Computed values

[WC] ordered Sn0.1Si0.5Ge0.4 (#44) (remark: doubtful: it includes the strain energy of another functional's geometry): SnGe9–SnSi9 mixing energy (Imm2 endmembers as reference) = 29.80 meV atom⁻¹
[HSE03] Ta3W2Mo (P4/mmm) (remark: without LO-TO splitting): maximum zone-center phonon frequency (no LO-TO splitting) = 228 cm^-1
[r2SCAN+rVV10] MoHfSe2Te2 (#164): softest optical mode frequency at q = 0 (negative if unstable) = 23.11 cm^-1
[PET-OMAD-S (machine-learned potential)] MgLu2HfO6 (magnesium lutetium hafnium oxide) (#148) (remark: without LO-TO splitting): maximum zone-center phonon frequency (no LO-TO splitting) = 645 cm^-1
[MACE-MPA-0 (machine-learned potential)] PbB2SnO6 (#148): volume per atom = 12.5 A^3/atom
[PBEsol+D3] MgGeN2 (magnesium germanium nitride) (#166), -1% uniaxial strain along [11-20]: strain energy per atom = 1.245 meV atom⁻¹, applied uniaxial stress (σ > 0 for tension) = -4.307 GPa
[rVV10] CaO4Br2 (#68): average electron effective mass = 0.65 m0
[r2SCAN meta-GGA] 211 MAX phase AlZr2C: softest optical mode frequency at q = 0 (negative if unstable) = 69.45 cm^-1
[DFT-LDA] BeZn2S3 (beryllium zinc sulfide) (#44): softest optical mode frequency at q = 0 (negative if unstable) = 94.19 cm^-1, average electronic part of the relative permittivity = 5.946, directionally averaged long-wavelength refractive index = 2.438
[LAK] Mg-Hf-Pd compound MgHfPd2 (#225): ΔE_f = -0.61 eV per atom
[BEEF-vdW] MgAs3P (#7): theoretical band gap = 0.22 eV
[r2SCAN meta-GGA] MoAs2 (molybdenum diarsenide) (#12): θ_D^el = 443.3 K
[SevenNet-0 (machine-learned potential)] SrAuSi2P3 (P21/m): ΔE_f = -0.48 eV per atom
[DFT (PBEsol)] W-Cr compound W3Cr5 (#123): softest optical mode frequency at q = 0 (negative if unstable) = 72.80 cm^-1
[HSE12s] Cu-Al compound CuAl5 (#164), on the lattice of AgAl5: theoretical band gap = 0.00 eV
[OFR2] Cu2BeGeSe4 (#82): volume per atom = 20.0 A^3/atom
[DFT-LDA] Li4NCl (#166), -1% biaxial strain in the (0001) plane: volume per atom = 11.8 A^3/atom
[PET-OMat-S (machine-learned potential)] ordered In0.2Al0.8P0.8Sb0.2 (#160): ΔE_f = -0.41 eV per atom
[r2SCAN meta-GGA] Pd-In compound Pd3In (#221): softest optical mode frequency at q = 0 (negative if unstable) = 119.0 cm^-1
[DFT (PBEsol)] KLaO2 (P63/mmc) (remark: without LO-TO splitting): maximum zone-center phonon frequency (no LO-TO splitting) = 433 cm^-1
[PET-OMat-S (machine-learned potential)] ordered TiPdGe0.5Si0.5 (#160): elastic modulus C44 = 51.26 GPa, VRH Poisson's ratio = 0.325, longitudinal wave velocity of the polycrystalline aggregate = 5.821 km/s, polycrystalline transverse sound velocity = 2.961 km/s, θ_D^el = 382.4 K
[DFT (PBEsol)] ordered NaAlSe0.5S1.5 (#1): bulk modulus B_0 = 23 GPa
[optB88-vdW] TaMoB2 (Amm2): mean density of states in a window of roughly ±0.2 eV centred on E_F = 0.388 states/eV per atom, average electron speed at the Fermi level = 5.485 10⁵ m/s
[LAK] Sc-Au-Pt-Zn compound ScAuPtZn (#216): volume per atom = 17.5 A^3/atom
[r2SCAN meta-GGA] Co-Ni-Ga compound Co2NiGa3 (#123): volume per atom = 11.7 A^3/atom
[r2SCAN+rVV10] Sn3TaS5Te2Se (#6): mean interatomic distance between selenium and its 3 nearest neighbouring atoms = 2.703 Å, mean interatomic distance between tellurium and its 3 nearest neighbouring atoms = 2.887 Å
[DFT (PBEsol)] magnetite (ferroferric oxide) (#227), at 10 GPa (remark: doubtful: the run may have ended in a false, metastable or unconverged electronic or spin state): volume per atom = 8.9 A^3/atom [experiment: Fe3O4 (Fd-3m) at ambient pressure: volume = 10.49 Å³/atom (diffraction)]
[rVV10] Ga2GeSb2Te7 (#164): mean density of states in a window of roughly ±0.4 eV centred on E_F = 0.395 states/eV per atom, elastic modulus C11 = 49.27 GPa, elastic modulus C12 = 40.48 GPa, elastic modulus C13 = 25.33 GPa, elastic modulus C33 = 43.59 GPa, elastic modulus C44 = 3.96 GPa
[DFT (PBEsol)] Sc2SiGeO7 (Cm), -2.25% biaxial strain in the (001) plane, other dimensions held: softest optical mode frequency at q = 0 (negative if unstable) = 114.6 cm^-1, average electronic part of the relative permittivity = 3.742, directionally averaged long-wavelength refractive index = 1.934
[DFT (PBEsol)] K2CdSiSe4 (I-42m): total (electronic + ionic) dielectric constant = 9.2
[HSE06 hybrid DFT] ordered Zn0.25Cd0.75O (#47): theoretical minimum direct band gap = 0.972 eV [experiment: Zn0.25Cd0.75O (alloy, Fm-3m): optical gap = 2.8 eV]
[DFT-LDA] BaPO3 (#225): hole conductivity effective mass (directional harmonic mean) = 0.778 m0